Computed values

revPBE+D3(BJ) gives antifluorite Li₂S in Fm3̄m, cubic a volume of 14 Å³ per atom. In the lab, it shows a volume of 15.62 Å³/atom (diffraction).
TASK gives ordered Mg₀.₅Zn₀.₅Se in R3m, rhombohedral a hole mass (harmonic mean over directions) of 0.458 m_e.
DFT (PBE) predicts that BaMgTa2N4 in I-4m2 (remark: doubtful) has a formation energy of -0.4 eV per atom.
DFT (r2SCAN) predicts that Co₂Si in Fm3̄m, cubic (AFM, alternating (111) planes) has a calculated band gap of 0.0 eV. Experiment gives Co2Si (Pnma) a band gap of 0 eV (metallic, no gap).
MS2 predicts that Cs₂HgPBr₆ in P4/mmm, tetragonal (remark: doubtful: it includes the strain energy of another functional's geometry) has a formation energy of -1.0 eV per atom.
DFT (PBEsol) predicts that HfSn₂GeO₈ in Pmmm, orthorhombic (remark: doubtful) has a static dielectric constant of 16.
PET-OMAD-S (machine-learned potential) gives Ta₂O₅ in Cmmm, orthorhombic (-2% biaxial strain parallel to (100)) a volume of 13 Å³ per atom. As measured, unstrained Ta2O5 (Pmmm) has a volume of 12.73 Å³/atom (diffraction).
DFT (PBE) predicts that TiNb₃Al₂C₂ in P3m1, trigonal (-1.2% biaxial strain parallel to (0001)) has a density of states within about 0.2 eV of the Fermi level of 0.353 states/eV per atom.
DFT (PBEsol) predicts that Cu2O in Pn-3m has a calculated smallest direct gap of 0.550 eV. When it is measured, the band gap is 2.17 eV (yellow series).
MACE-MPA-0 (machine-learned potential) predicts that CoMnCSe in Pmn2₁, orthorhombic has a bulk modulus of 91 GPa.
rSCAN gives LiScF₄ in R3̄m, rhombohedral (remark: doubtful) a hole mass (harmonic mean over directions) of 2.550 m_e.
DFT (PBEsol) predicts that ordered Ta₀.₅Nb₀.₅Sb in P1, triclinic (ordered Cm structure) has a density of 10.39 g/cm³ and a mean distance to the nearest neighbour of 2.772 Å.
DFT (r2SCAN) gives VMo₃N₄ in P3̄m1, trigonal (-1% biaxial strain parallel to (0001)) a calculated band gap of 0.0 eV.
rev-vdW-DF2 predicts that Bi₂CoNiO₆ in P4mm, tetragonal has a calculated band gap of 0.0 eV.
DFT (LDA) predicts that WMoCuAl5 in P4/mmm (+0.8% biaxial strain in the (001) plane) has an energy relative to the unstrained cell of 2.237 meV/atom and a mean in-plane stress, positive in tension of 3.073 GPa.
DFT (LDA) predicts that a sheet of Sb2Te3 (-0.5% biaxial strain in its plane) (remark: without LO-TO splitting) has a highest zone-center phonon frequency of 182 cm⁻¹.